Crystal	Symmetry	Case	Theory	Result	experiment
WMoGeSi3	Amm2	-1.5% uniaxial strain along [010]	DFT-PBE	lattice parameter along the a axis 4.611 angstrom; lattice parameter b 4.531 angstrom; lattice constant c 7.989 angstrom; crystal density 8.690 g cm⁻³; average nearest-neighbour interatomic distance 2.611 angstrom; smallest first-neighbour distance of germanium 2.627 angstrom	-
GaAl2N3	P3m1	+3% biaxial strain in the (0001) plane	DFT-PBE	lattice parameter along the a axis 3.241 angstrom; lattice constant c 7.628 angstrom; crystal density 3.965 g cm⁻³; average nearest-neighbour interatomic distance 1.928 angstrom; smallest first-neighbour distance of aluminum 1.901 angstrom; maximum distance from Al to its first-shell neighbors 1.962 angstrom	-
PbSi2Ge3	C222	-	DFT-PBE	lattice parameter along the a axis 5.838 angstrom; lattice parameter b 17.53 angstrom; lattice constant c 5.890 angstrom; crystal density 5.303 g cm⁻³; average nearest-neighbour interatomic distance 2.495 angstrom; smallest first-neighbour distance of lead 2.693 angstrom	-
Ge2SbAlTe5	P3m1	at 1 GPa	rev-vdW-DF2	lattice parameter along the a axis 4.158 angstrom; lattice constant c 16.70 angstrom; crystal density 6.189 g cm⁻³; average nearest-neighbour interatomic distance 2.896 angstrom	-
ScGaN2	P3m1	-2% biaxial strain in the (11-20) plane	DFT-PBE	lattice parameter along the a axis 3.357 angstrom; lattice constant c 5.207 angstrom; crystal density 4.574 g cm⁻³; average nearest-neighbour interatomic distance 1.988 angstrom; smallest first-neighbour distance of nitrogen 1.953 angstrom; maximum distance from N to its first-shell neighbors 2.138 angstrom	-
CuPt-ordered Ga2PAs	-	+3% uniaxial strain along [0001]	DFT-PBE	lattice parameter along the a axis 3.958 angstrom; lattice constant c 20.08 angstrom; crystal density 4.486 g cm⁻³; average nearest-neighbour interatomic distance 2.435 angstrom; smallest first-neighbour distance of phosphorus 2.424 angstrom; maximum distance from P to its first-shell neighbors 2.430 angstrom	-
Ca2MnGe3	Pnnm	-	DFT-PBE	lattice parameter along the a axis 10.96 angstrom; lattice parameter b 11.12 angstrom; lattice constant c 4.282 angstrom	-
Zr2Ti3N5	R-3m	-	DFT (LDA)	lattice parameter along the a axis 3.058 angstrom; lattice constant c 37.37 angstrom; crystal density 6.518 g cm⁻³; average nearest-neighbour interatomic distance 2.140 angstrom; smallest first-neighbour distance of titanium 2.118 angstrom; maximum distance from Ti to its first-shell neighbors 2.119 angstrom	-
HfTiSiGe	Pm	-	DFT-PBEsol	lattice parameter along the a axis 5.168 angstrom; lattice parameter b 3.687 angstrom; lattice constant c 7.280 angstrom; crystal density 8.374 g cm⁻³; average nearest-neighbour interatomic distance 2.543 angstrom; interaxial angle β in the conventional cell 110.8 °	-
LiNbO3-type magnesium metastannate	-	-	DFT-PBEsol	lattice parameter along the a axis 5.255 angstrom; lattice constant c 14.04 angstrom; crystal density 5.666 g cm⁻³; average nearest-neighbour interatomic distance 2.040 angstrom; smallest first-neighbour distance of oxygen 2.039 angstrom; maximum distance from O to its first-shell neighbors 2.175 angstrom	-
orthorhombic tridymite (SiO2)	C2221	-1.5% uniaxial strain along [010]	DFT-PBE	lattice parameter along the a axis 5.049 angstrom; lattice parameter b 8.789 angstrom; lattice constant c 8.432 angstrom; crystal density 2.133 g cm⁻³; average nearest-neighbour interatomic distance 1.620 angstrom; smallest first-neighbour distance of silicon 1.615 angstrom	SiO2 (C2221): a = 5.034, b = 8.755, c = 8.212 Å (diffraction, on the paper's own axes); unstrained SiO2 (α-tridymite, C2221): density = 2.26 g/cm³ (natural mineral)
WSSe	P-3m1	+1.2% uniaxial strain along [1-100]	PBE+D3(BJ)	lattice parameter along the a axis 3.241 angstrom; lattice constant c 12.44 angstrom; crystal density 8.717 g cm⁻³; average nearest-neighbour interatomic distance 2.452 angstrom; smallest first-neighbour distance of sulfur 2.413 angstrom; maximum distance from S to its first-shell neighbors 2.422 angstrom	-